Computed values

Formula & Symmetry & System & observed & Theory & Remark & Result \\
\hline
Ba$_{5}$Si$_{2}$N$_{6}$ & P2$_{1}$2$_{1}$2$_{1}$ & - & - & DD-r²SCANH with spin-orbit coupling & - & excess of the least direct gap over the band gap by DD-r2SCANH 0.06 eV \\
pyrochlore Pt$_{2}$Tl$_{2}$O$_{7}$ & - & - & - & HSE06 with spin-orbit coupling where it matters, at 300 K & - & density-of-states mass of the electrons in HSE06 0.45 mₑ \\
Zr2NbSi2 & P4/mbm & (100) surface & - & r2SCAN & - & surface energy 2.43 J/m2 \\
HfGeO4 & I41/amd & - & - & HSE06 & without LO-TO splitting & highest zone-center phonon frequency 930 cm-1 \\
Bi$_{2}$Ba$_{2}$O$_{5}$ & P2$_{1}$/c & - & - & r²SCAN+rVV10 & - & bulk modulus 56 GPa \\
BaBS3 & P21/c & - & - & G0W0 with spin-orbit coupling & - & computed band gap 4.30 eV \\
BiInS3 & P21/m & - & BiInS3 (Pnma): band gap 1.3 eV (film, 500 nm, optical absorption) & DD-RSH-CAM with spin-orbit coupling & - & computed band gap 1.55 eV \\
Cr$_{3}$Nb$_{3}$N & Fd$\bar{3}$m & neutral N vacancy (V$_{\mathrm{N}}$) & - & r2SCAN & - & change of the net moment by a vacancy -0.14 μB \\
Hf$_{3}$Ge & P4$_{2}$/n & - & - & r²SCAN+rVV10 & - & volume 20.0 Å³/atom \\
RhNi$_{36}$Zn$_{3}$O$_{40}$ & P$\bar{1}$ & - & - & r²SCANh & the magnetic order is undecided & largest atomic moment 1.66 μB; magnetisation 0.11 T \\
AgPtO2 & P2/m & - & - & r2SCAN & - & energy of the cheapest swap of two unlike atoms 1.74 eV \\
Sn$_{9}$HfO$_{20}$ & C2/m & - & - & r2SCAN & - & formation energy -2.05 eV/atom \\